| Crystal | Space group | System | Method | Remark | Volume per atom [Å³ per atom] | measured |
|---|---|---|---|---|---|---|
| lead(IV) oxide (PbO2) | Pnma, orthorhombic | - | r²SCAN | - | 13.3 | PbO2 (P42/mnm): volume 13.88 Å³/atom (diffraction) |
| Ta2Cu | Fmmm | - | HSE | - | 16.1 | - |
| CuTl2PSe2 | I-4m2 | - | vdW-DF3-opt1 | - | 26.2 | - |
| Al2Ga4P3As3 | P-4m2, tetragonal | - | r2SCAN+D4 | - | 21.3 | - |
| AlTl4Ir4B | C2/m, monoclinic | - | GGA-PBEsol | - | 17.4 | - |
| Be3MgS2Te2 | Amm2, orthorhombic | - | PET-OMAD-S (machine-learned potential) | - | 20.0 | - |
| zirconium monosilicide (ZrSi) | Fm-3m, cubic | - | GGA-PBEsol | - | 19.1 | ZrSi (Cmcm): volume 17.49 Å³/atom (diffraction) |
| CsRbCd2P2 | P4mm | - | PET-MAD-S 1.6 (machine-learned potential) | - | 28.8 | - |
| CuBaAs2 | Cmcm, orthorhombic | - | GGA-PBEsol | - | 21.9 | - |
| Hg2Pb3S3Te2 | R3m, rhombohedral | - | r²SCAN | - | 27.2 | - |
| GaAu | I41/amd, tetragonal | - | r²SCAN | - | 17.2 | GaAu (Pnma): volume 17.14 Å³/atom (diffraction) |
| InZnLaCa | F-43m, cubic | - | MACE-MPA-0 (machine-learned potential) | - | 27.8 | - |
| CdSr2Sb2 | Cmc21, orthorhombic | -0.5% axial strain in the [001] direction | r²SCAN | - | 34.0 | - |
| ZnMg2N2 | I4/mmm, tetragonal | - | TM | - | 11.8 | - |
| Zr4InScN6 | C2/m, monoclinic | - | PET-OMat-S (machine-learned potential) | - | 12.2 | - |
| DyMn2Si2 | I4/mmm | - | LDA+U | doubtful: the cell isn't fully relaxed | 14.9 | - |